hybrid DFT (HSE06) gives monoclinic ordered CuGaS$_{0.5}$Te$_{1.5}$ in C2, monoclinic ([100]–[010] shear strain: +3.6%) a lowest optical phonon at the zone centre (negative if imaginary) of 61.14 cm⁻¹.

DFT (r2SCAN) gives SrCaPI in R3m a lowest optical phonon at the zone centre (negative if imaginary) of 63.45 cm⁻¹, a mean lattice thermal conductivity at 300 K of 2.197 W/(m K), a lattice thermal conductivity across the c axis at 300 K of 2.633 W/(m K), a lattice thermal conductivity along the c axis at 300 K of 1.326 W/(m K) and a mean lattice thermal conductivity at 300 K with a single isotope of each element of 2.206 W/(m K).

DFT (r2SCAN) predicts that orthorhombic Hf2 N2 Se1 in Immm, orthorhombic has a lowest optical phonon at the zone centre (negative if imaginary) of 54.96 cm⁻¹, a mean electronic relative permittivity of 7.466 and a long-wavelength refractive index (mean over directions) of 2.732.

DFT (PBEsol) gives cubic Nb1 Rh3 in Pm-3m, cubic (-3% biaxial strain parallel to (111), zero out-of-plane strain) a lowest optical phonon at the zone centre (negative if imaginary) of 166.3 cm⁻¹.

MEAM (force field) gives γ′-TiCo$_{3}$ (under biaxial strain of -1.2% in the (110) plane) a lowest optical phonon at the zone centre (negative if imaginary) of 174.5 cm⁻¹.

PET-OMat-S (machine-learned potential) gives cubic Al1 Fe1 Ni1 Ti1 in F-43m, cubic (under biaxial strain of +1.5% in the (001) plane) a lowest optical phonon at the zone centre (negative if imaginary) of 197.4 cm⁻¹.

PET-OMat-S (machine-learned potential) gives orthorhombic Ag2 Ge1 S4 Sr1 in I222, orthorhombic a lowest optical phonon at the zone centre (negative if imaginary) of 50.87 cm⁻¹.

DFT (PBEsol) gives trigonal Cd3 Hg3 S2 Se4 in P-3m1, trigonal (at the lattice parameters of Cd$_{3}$Sn$_{3}$S$_{2}$Se$_{4}$) a lowest optical phonon at the zone centre (negative if imaginary) of -85.04 cm⁻¹.

MACE-MPA-0 (machine-learned potential) gives tetragonal O8 Ta1 Ti2 Y1 in I-4m2, tetragonal a lowest optical phonon at the zone centre (negative if imaginary) of 108.8 cm⁻¹.

GFN1-xTB (tight binding) gives SnSi3 in Cm a lowest optical phonon at the zone centre (negative if imaginary) of 37.88 cm⁻¹.

DFT (PBEsol) predicts that La2Rh4ZnGe3 in P-4m2 has a lowest optical phonon at the zone centre (negative if imaginary) of 64.14 cm⁻¹.

PET-OMat-S (machine-learned potential) gives tetragonal Co2 Pd1 Pt1 Si2 in P4mm, tetragonal (uniaxial [110] strain of +1.5%) a lowest optical phonon at the zone centre (negative if imaginary) of 85.19 cm⁻¹.

MACE-MPA-0 (machine-learned potential) gives tetragonal Fe1 Ni1 Pt2 in P4/mmm, tetragonal ([001] axis strained by -2.25%, remaining dimensions unchanged) a lowest optical phonon at the zone centre (negative if imaginary) of 115.4 cm⁻¹.

MACE-MPA-0 (machine-learned potential) gives rhombohedral Ba1 Cr1 F6 in R-3m, rhombohedral (under biaxial strain of -1% in the (0001) plane) a lowest optical phonon at the zone centre (negative if imaginary) of 39.36 cm⁻¹.

DFT (PBEsol) gives orthorhombic ordered Mg$_{0.75}$Zn$_{0.25}$O in Pmmm, orthorhombic (under biaxial strain of +2.4% in the (001) plane) a lowest optical phonon at the zone centre (negative if imaginary) of 150.3 cm⁻¹, a mean lattice thermal conductivity at 300 K of 12.37 W/(m K) and a mean lattice thermal conductivity at 300 K with a single isotope of each element of 12.63 W/(m K).

hybrid DFT (HSE06) gives hexagonal Au1 Cu1 Ga2 O4 in P-6m2, hexagonal a lowest optical phonon at the zone centre (negative if imaginary) of 50.54 cm⁻¹.

DFT (r2SCAN) predicts that rhombohedral aluminum carbide in R-3m, rhombohedral ([1-100]–[0001] shear strain: +3.38%) has a lowest optical phonon at the zone centre (negative if imaginary) of 174.7 cm⁻¹, a mean electronic relative permittivity of 7.260 and a long-wavelength refractive index (mean over directions) of 2.695. When unstrained Al4C3 (hexagonal, R-3m) is measured, the refractive index is 2.7 (at 589 nm).

SevenNet-0+D3(BJ) (machine-learned potential) gives triclinic As3 F4 O4 Sb1 in P1, triclinic a lowest optical phonon at the zone centre (negative if imaginary) of 34.44 cm⁻¹.

EAM (force field) gives cubic Au2 Mo1 in Fd-3m, cubic a lowest optical phonon at the zone centre (negative if imaginary) of 19.92 cm⁻¹.

DFT (PBEsol) predicts that orthorhombic Al2 Ga1 N3 in Imm2, orthorhombic (at the lattice parameters of ScAl$_{2}$N$_{3}$) has a lowest optical phonon at the zone centre (negative if imaginary) of 208.4 cm⁻¹, a mean electronic relative permittivity of 5.261 and a long-wavelength refractive index (mean over directions) of 2.294. In the lab, Al2 Ga1 N3 (alloy, P63mc) shows a refractive index of 2.211 (film, along c, prism coupling at 632.8 nm).

DFT (PBEsol) gives B20 iron monosilicide (+3% biaxial strain parallel to (001), zero out-of-plane strain) a lowest optical phonon at the zone centre (negative if imaginary) of 192.0 cm⁻¹.

DFT (r2SCAN) gives cubic cesium silver indium chloride a lowest optical phonon at the zone centre (negative if imaginary) of 44.80 cm⁻¹.

DFT (PBEsol) predicts that rhombohedral ordered Mg$_{0.25}$Cd$_{0.25}$Zn$_{0.5}$S in R3m, rhombohedral has a lowest optical phonon at the zone centre (negative if imaginary) of 41.18 cm⁻¹, a mean electronic relative permittivity of 5.641, a long-wavelength refractive index (mean over directions) of 2.375 and a birefringence (extraordinary less ordinary index) of -0.007.

DFT (r2SCAN) gives orthorhombic Ge1 Li2 S1 Se2 in Imm2, orthorhombic a lowest optical phonon at the zone centre (negative if imaginary) of 46.77 cm⁻¹.